Formula & Space group & measured & Method & Result \\
\hline
BaSrTaMoO6 & F-43m, cubic & - & r²SCAN+rVV10 & net moment 0.00 μB/atom \\
sinhalite (MgAlBO4) & - & volume 8.66 Å³/atom (diffraction) & PBE0 & volume 8.6 Å³/atom \\